{"compound": "ordered Ge0.75Si0.25", "space_group": "P-4m2, no. 115", "system": "external pressure of 4 GPa", "method": "HSE06", "theoretical minimum direct band gap [eV]": 1.209}
{"compound": "Al2InPAs2", "space_group": "P3m1, no. 156", "system": "uniaxially strained by +2% along [0001], zero transverse strain", "method": "DD-PBE0", "theoretical minimum direct band gap [eV]": 1.282}
{"compound": "Ta2SrBa3S9", "space_group": "P-3m1, no. 164", "method": "DD-r2SCANH", "theoretical minimum direct band gap [eV]": 1.771}
{"compound": "wurtzite-derived Mg2PN3", "system": "(100) in-plane biaxial strain of +1%", "method": "DD-RSH-CAM", "theoretical minimum direct band gap [eV]": 6.845}
{"compound": "PbO (lead monoxide)", "space_group": "Fm-3m, no. 225", "measured": "PbO (P4/nmm): smallest direct gap = 2.84 eV (300 K, optical absorption)", "method": "HSE06", "theoretical minimum direct band gap [eV]": 0.172}
{"compound": "AlRbSe2", "space_group": "I4/mcm, no. 140", "method": "DD-r2SCANH", "theoretical minimum direct band gap [eV]": 4.757}
{"compound": "Zn2Cd2MgSe5", "space_group": "Imm2, no. 44", "method": "WC", "theoretical minimum direct band gap [eV]": 1.083}
{"compound": "CdMg2N2", "space_group": "I4/mmm, no. 139", "system": "using the Mg2ZnN2 cell parameters", "method": "HSE06", "remark": "doubtful", "theoretical minimum direct band gap [eV]": 0.693}
{"compound": "Al2Ga4P3As3", "space_group": "P-4m2, no. 115", "method": "r2SCAN+D4", "theoretical minimum direct band gap [eV]": 1.740}
{"compound": "GaB2P3", "space_group": "P3m1, no. 156", "system": "external pressure of 4 GPa", "method": "B3PW91", "theoretical minimum direct band gap [eV]": 2.561}
{"compound": "CdMg2Te3", "space_group": "Cmc21, no. 36", "method": "r2SCAN", "theoretical minimum direct band gap [eV]": 2.467}
{"compound": "YBa2O3F", "space_group": "P4/nmm, no. 129", "method": "HSE06", "theoretical minimum direct band gap [eV]": 4.941}
{"compound": "Sn2OF2", "space_group": "C2/m, no. 12", "method": "HSE06", "theoretical minimum direct band gap [eV]": 3.295}
{"compound": "ZnCu2GeTe4", "space_group": "I-4, no. 82", "system": "(110) in-plane biaxial strain of -0.5%", "method": "HSE06", "theoretical minimum direct band gap [eV]": 0.851, "ΔE vs. the undeformed cell [meV per atom]": 0.444, "average in-plane normal stress (+ tensile, − compressive) [GPa]": -0.517}
{"compound": "Na2RbCs3As2", "space_group": "P3m1, no. 156", "system": "using the Cs3RbNa2P2 cell parameters", "method": "SG4", "theoretical minimum direct band gap [eV]": 0.349}
{"compound": "Ge3Si3C2", "space_group": "Pmm2", "method": "HSE06", "theoretical minimum direct band gap [eV]": 0.421}
{"compound": "InVO4", "space_group": "Cmcm", "system": "+1.5% biaxial strain in the (100) plane, other dimensions held", "method": "DD-r2SCANH", "theoretical minimum direct band gap [eV]": 5.879}
{"compound": "ordered Ga0.4Al0.6As", "space_group": "C2, no. 5", "method": "DD-RSH-CAM", "theoretical minimum direct band gap [eV]": 2.237}
{"compound": "Al2Ga2N3P", "space_group": "Cm, no. 8", "method": "rSCAN", "remark": "doubtful: the gap is so narrow that the bands may be crossed or inverted", "theoretical minimum direct band gap [eV]": 0.117}
{"compound": "LaInO3 (lanthanum indate)", "space_group": "P63/mmc, no. 194", "system": "external pressure of 8 GPa", "method": "HSE06", "theoretical minimum direct band gap [eV]": 4.288}
{"compound": "4H-gallium(II) selenide", "measured": "GaSe (P63mc): band gap = 3.5 eV (film, 1 layer, 77 K, scanning tunnelling spectroscopy)", "method": "GW (G0W0@PBEsol)", "theoretical minimum direct band gap [eV]": 1.885}
{"compound": "ordered Mg0.75Zn0.25O", "space_group": "Pmmm, no. 47", "system": "uniaxially strained by -3% along [010], zero transverse strain", "method": "PBEsol", "theoretical minimum direct band gap [eV]": 3.737}
{"compound": "Al2In2NP3", "space_group": "C2, no. 5", "system": "using the Ga2Al2NP3 cell parameters", "method": "DD-RSH-CAM", "theoretical minimum direct band gap [eV]": 1.369}
{"compound": "BiZnCsF6", "space_group": "P312, no. 149", "system": "under biaxial strain of -1.5% in the (10-10) plane, other dimensions fixed", "method": "evGW0@PBEsol", "theoretical minimum direct band gap [eV]": 8.061}